Crystal & Space group & Case & Functional & Remark & Result & measured \\
\hline
Ge$_3$Si$_3$N$_8$ & R3 & neutral silicon vacancy, 28-atom cell, μ$_i$ = μ$_i$(pure element) & DFT-PBEsol & - & formation energy E$_f$ 10.38 eV & - \\
InGaSeTe & Cm & ultrathin sheet, 1 ML & DFT (LDA) & doubtful & ionization potential (IP) 5.53 eV & - \\
WMoSi4 & - & (010) film, about 8 Å thick ({001} on the underlying tetragonal axes), with Al for the outermost Si & RPBE & - & work function Φ 3.09 eV & - \\
MgZn$_2$O$_3$ & P3m1 & neutral zinc vacancy (site 4 of 4), 36-atom simulation cell & DFT-PBE & doubtful: the moment doesn't fit the electron count, so bands are partly filled on this k-mesh & calculated largest gap near E$_F$ 1.313 eV; calculated energy gap between occupied and unoccupied states 0.000 eV & MgZn2O3 (alloy, P63mc): band gap 3.99 eV (film, optical transmission) \\
cristobalite SiO$_2$ & P4$_1$2$_1$2 & bismuth on the silicon site, substitution level 1/8 & revPBE+D3(BJ) & - & M$_{tot}$ per cell 1 Bohr magnetons; largest atomic spin magnetic moment 0.242 Bohr magnetons & - \\
TlYS$_2$ & R$\bar{3}$m & tin on the yttrium site, x_Sn = 14.3% & DFT (LDA) & - & calculated largest gap near E$_F$ 0.970 eV; calculated energy gap between occupied and unoccupied states 0.000 eV & - \\
InAlN$_2$ & P3m1 & neutral nitrogen vacancy (next to 1 Al and 3 In), 36-atom simulation cell & DFT-PBEsol & doubtful & M$_{tot}$ per cell 0.370 Bohr magnetons; largest atomic spin magnetic moment 0.020 Bohr magnetons & - \\
InGaAlAs$_3$ & P1 & neutral antisite aluminum on the gallium sublattice (site 2 of 2), 24-atom simulation cell & revPBE & - & calculated largest gap near E$_F$ 0.391 eV; calculated energy gap between occupied and unoccupied states 0.391 eV & - \\